Simulation summary

We ran r²SCAN on RbBa2PO3NF in P21/c, No. 14 and found that its enthalpy of formation is -2.61 eV atom⁻¹. We ran r²SCAN on Be2GeSiN4 in Pmn21 and found that its m*_DOS,e is 0.41 m0, its hole density-of-states effective mass is 2.22 m0, its smallest splitting between the lowest and next conduction bands near the conduction band minimum is 0.95 eV, its electron effective mass in the lightest direction is 0.28 m0, its effective electron mass m_n* in the direction of largest mass is 0.60 m0 and its magnitude of the exchange splitting of the conduction band edge is 0.00 eV. We ran r²SCAN on CrCo7As24 in R-3, No. 148 and found that its V/N is 17.6 Å3/atom. We ran r²SCAN on rhodium(100) surface in Fm-3m, No. 225 and found that its work function is 5.10 eV. Experimentally, it has a work function of 5.3 eV (single crystal, (100) face, recommended from several methods). We ran r²SCAN on CaYAlGeO6 in Ibca and found that its V/N is 12.0 Å3/atom. When Cu8Ni4Fe3AlS16 in I-42m, No. 121 is calculated with r²SCAN, the largest atomic magnetic moment is 3.34 μB and the magnetic polarization J is 0.00 T. We ran r2SCAN+rVV10 on Mg9Zn3As4Te6 in P3m1 and found that its net magnetic moment μ is 0.00 μ_B/atom. We ran r²SCAN on Na3Pt5 in P4/mmm, No. 123 and found that its enthalpy of formation is -0.08 eV atom⁻¹. We ran vdW-DF-cx on BSe in R-3m and found that its V/N is 16.1 Å3/atom. We ran r2SCAN+rVV10 on HgTlIn2P4(100) surface in I-42m, No. 121 and found that its IP is 5.27 eV. When the (110) surface of Sr2CoO4 in I4/mmm is calculated with r²SCAN, the surface energy γ is 0.85 J m⁻². When RbBa2Sr2Ca2H5S4 in I4/mmm is calculated with r²SCAN, the net magnetic moment μ is 0.00 μ_B/atom. When CdZn2O3 in Cmc21 is calculated with r2SCAN+rVV10, the net magnetic moment μ is 0.00 μ_B/atom. When the (013) surface of BaNdFeO4 in Pnma is calculated with r2SCAN+U, the surface energy γ is 1.11 J m⁻². We ran r²SCAN on Mg6Ni3CdZn2Sb3Te6(0001) surface in P3m1, No. 156 (remark: on the first side of (0001), nearest to Cd and Ni) and found that its r2SCAN H2(g) dissociative chemisorption barrier is 0.26 eV and its r²SCAN transition state energy for dissociative chemisorption of H2 is 0.26 eV. When Cu15Sc7Ir8O30 in C2/m, No. 12 is calculated with HSE, the V/N is 12.3 Å3/atom. When Ni4Pd2In2N in P4/mmm, No. 123 is calculated with r²SCAN, the modulus of rigidity is 58 GPa and the Young's modulus is 157 GPa. We ran r²SCAN on LiBa2AlO4 in Cmc21 and found that its enthalpy of formation is -2.80 eV atom⁻¹. When La2Mn2Ni15(0001) surface in R-3m, No. 166 is calculated with r²SCAN, the surface energy γ is 1.82 J m⁻². When LiZn2Ta2F15 in R-3c, No. 167 is calculated with r²SCAN, the calculated density is 4.78 g/cc, the E_hull (compound itself excluded from the hull) is 32 meV per atom and the E_coh is 4.88 eV atom⁻¹. We ran r²SCAN on ordered NiGe0.5Si1.5 in R-3m, No. 166 and found that its K_0 is 148 GPa. We ran r²SCAN on CaRhGe3(110) surface in Pm-3n, No. 223 (remark: perhaps lowered by a distortion) and found that its surface energy γ is 0.92 J m⁻². We ran r²SCAN on SrCuZnGaS4 in P31, No. 144 and found that its calculated density is 4.05 g/cc and its E_coh is 3.91 eV atom⁻¹. When LaRhSn in P-62m, No. 189 is calculated with r²SCAN, the V/N is 23.0 Å3/atom. We ran r²SCAN on NiOsSb4 in P21/c, No. 14 and found that its V/N is 21.8 Å3/atom. We ran r2SCAN+rVV10 on IrAsSe in Pmn21, No. 31 and found that its V/N is 18.2 Å3/atom. When a neutral O vacancy in RbTaTeO6 in Imma (O-rich) is calculated with r²SCAN, the formation enthalpy is 2.55 eV. When PdRuO4(021) surface in Cmmm, No. 65 is calculated with r²SCAN, the surface energy γ is 1.24 J m⁻². When double perovskite Ba2MgMoO6 is calculated with HSE, the calculated E_g^dir is 3.51 eV. Experimentally, it has a band gap of 2.7 eV (powder, diffuse reflectance). When Cs2Zr27Bi18N18 in P3m1, No. 156 is calculated with r²SCAN, the calculated E_g is 0.00 eV. We ran HSE on BeB2O4 in Cc and found that its calculated E_g^dir is 9.92 eV. When ordered K0.5Na0.5P in P212121, No. 19 is calculated with r²SCAN, the K_0 is 26 GPa.